Calculated properties

Crystal, Space group, System, Method, Remark, Result, expt.
Mg2Si, Fm-3m, -, rSCAN, -, volume 21.1 A^3/atom, volume 21.22 Å³/atom (diffraction)
ZrWSi, "Ima2, No. 46", -, PET-MAD-S 1.6 (machine-learned potential), -, volume 16.5 A^3/atom, -
Hf₂MoAu, "P4/mmm, No. 123", -, PET-OMat-S (machine-learned potential), -, volume 18.9 A^3/atom, -
Y2Si, R-3m, -, rev-vdW-DF2, -, volume 29.3 A^3/atom, -
CuIn₃P₂Se₂, "P-4m2, No. 115", -, r²SCAN, -, volume 25.2 A^3/atom, -
Ti2AlAg, P4/mmm, -, MACE-MPA-0 (machine-learned potential), -, volume 16.5 A^3/atom, -
Ag₂VPO₆, "C2/m, No. 12", "+2% (010) biaxial strain, out-of-plane dimension fixed", AM05, -, theoretical band-gap energy 1.85 eV, -
CsBrF₂, "P6₃/mmc, No. 194", -, HSE, -, theoretical smallest direct gap 4.912 eV, -
La₃YO, "Pm-3m, No. 221", under 2 GPa, GGA-PBEsol, -, volume 25.6 A^3/atom, -
AgZn₂AlSe₂S₂, "Fmm2, No. 42", -, PET-MAD-S 1.6 (machine-learned potential), -, bulk modulus 63 GPa, -
ordered Mg₀.₄Cd₀.₄Hg₀.₂Te, "R3m, No. 160", -, GGA-PBEsol, -, Debye temperature from elastic wave velocities 159.6 K, -
In₃CrNi₂O₆, "C2/m, No. 12", -, HSE, doubtful: the reference from which the result counts may be unsound, energy relative to the composition-weighted average of InCrO₂ and InNiO₂ in their R-3m forms -2.730 meV atom⁻¹, -